GaN (P6_3/mmc); LDA; static εr: 48 [measured: GaN (P63mc): static permittivity 9 (300 K)]
SrPbTi2O6 (P4/mmm); revTPSS; mean atomic volume: 12 Å³ per atom
Y3Sc3FeSb2 (Amm2), +2% uniaxial strain along [010], other dimensions held; LAK; density of electronic states g(E) within roughly 0.2 eV on either side of the Fermi level: 0.905 states/eV per atom
GeWO5 (I4mm), at 3 GPa; PBE; mean atomic volume: 16 Å³ per atom
ordered Sn0.25Ge0.75Te (Pm), -3% biaxial strain in the (001) plane, other dimensions held; rev-vdW-DF2; mean nearest-neighbour (NN) spacing: 2.811 angstrom; shortest center-to-vertex distance in the Sn coordination polyhedron: 2.993 angstrom; distance from Sn to its farthest first-shell neighbor: 3.185 angstrom
FeCoPtMn (Pmmm); BLYP (remark: not the ground state; doubtful: it includes the strain energy of another functional's geometry); formation enthalpy: 0.0 eV/atom
SnPtS4 (P3m1); r2SCAN+D3(BJ); C33: 30.38 GPa; C44: 10.78 GPa; ν_VRH: 0.243
Sr3Ti2SnO9 (P4/mmm), +3% biaxial strain in the (001) plane; SevenNet-l3i5 (machine-learned potential); mean atomic volume: 13 Å³ per atom
FePtNi2 (Pmma), +3% biaxial strain in the (100) plane; PBEsol; distance from Pt to its farthest first-shell neighbor: 2.659 angstrom; perpendicular strain ε⊥ along the (100) normal: -1.926 %
Ga3Al3NP5 (Pmm2); GFN1-xTB (tight binding) (remark: without LO-TO splitting); ω_max(Γ): 426 cm^-1
wurtzite AlSb, +1.5% shear strain between [11-20] and [0001]; SevenNet-0 (machine-learned potential); strain energy per atom: 0.344 meV atom⁻¹; shear stress: 0.243 GPa
TiGePTe2, free-standing 2D crystal, -1% biaxial strain in its plane; PBEsol; density of electronic states g(E) within roughly 0.2 eV on either side of the Fermi level: 0.482 states/eV per atom; strain energy per atom: 1.876 meV atom⁻¹; average in-plane stress σ2D (+ tensile, − compressive): -1.108 N/m
ordered InP0.5Sb0.5 (R3m); r2SCAN (remark: doubtful: it includes the strain energy of another functional's geometry); formation enthalpy: -0.2 eV/atom
BiF3 (P6_3/mmc); SevenNet-0+D3(BJ) (machine-learned potential); formation enthalpy: -2.4 eV/atom [measured: BiF3 (cubic, Fm-3m): formation enthalpy -910.4 kJ/mol, or -2.359 eV/atom (298 K)]
MgZn2O3 (Imm2), at 15 GPa; PBE; me*: 0.25 m₀
CuScO2 (P4/mmm); PBEsol; mean atomic volume: 10 Å³ per atom [measured: CuScO2 (P63/mmc): volume 12.78 Å³/atom (200 K, diffraction)]
GeZrO4 (R-3m); PBEsol (remark: doubtful: two programs disagree under PBEsol); me*: 0.57 m₀
ordered HfS0.5Se1.5 (P3m1), -1% biaxial strain in the (0001) plane; GW (G0W0 from PBE); calculated bandgap energy: 0.8 eV [measured: unstrained HfS0.5Se1.5 (alloy, P-3m1): band gap 1.35 eV (300 K, optical absorption edge)]
ZnSnO2 (P4mm); PBE+D3(BJ); calculated bandgap energy: 1.5 eV
RhCo2 (P-3m1), +2% biaxial strain in the (0001) plane; WC; calculated bandgap energy: 0.0 eV
TiC2O6 (C222); PBEsol; lowest optical phonon frequency at Γ (imaginary shown as negative): -98.34 cm^-1
BaSr2Ti2SnO9 (P3m1), +3% biaxial strain in the (11-20) plane; rSCAN; orientationally averaged effective hole mass (harmonic average): 1.302 m₀
ordered CGe0.6Si0.4 (Cm); PET-MAD-S 1.6 (machine-learned potential); mean atomic volume: 11 Å³ per atom
ordered W0.5Mo0.5N (P-3m1); revPBE (remark: doubtful: it includes the strain energy of another functional's geometry); formation enthalpy: -0.3 eV/atom
Ga3AsP2O12 (C2), -1.6% biaxial strain in the (001) plane; r2SCAN; a-axis length: 8.498 angstrom; unit cell dimension b: 4.815 angstrom; unit-cell edge length c: 11.31 angstrom; density: 3.863 g/cm3; mean nearest-neighbour (NN) spacing: 1.624 angstrom; shortest center-to-vertex distance in the O coordination polyhedron: 1.528 angstrom
Na2BiSbO6 (R3); PBEsol; mean atomic volume: 12 Å³ per atom
Ba3ZrTi2O9 (Pmm2); vdW-DF2 (remark: doubtful); orientationally averaged effective hole mass (harmonic average): 1.341 m₀
BaLaFe2O6 (Fm-3m), -3% uniaxial strain along [111]; r2SCAN; net spin moment: 0.8 μB/atom
GaAl2N3 (Cm); PBE; orientationally averaged effective hole mass (harmonic average): 0.652 m₀
Co3NiSi8 (C2/m), -1% uniaxial strain along [010]; r2SCAN; distance from Co to its farthest first-shell neighbor: 2.313 angstrom; average strain perpendicular to the loading direction: 0.319 %
BiRuLa2O6 (R3), at 2.5 GPa; HSE06; maximum local spin moment: 0.825 μ_B
ordered Sn0.75Si0.25C (P-43m); SevenNet-l3i5 (machine-learned potential); bulk modulus B0: 133 GPa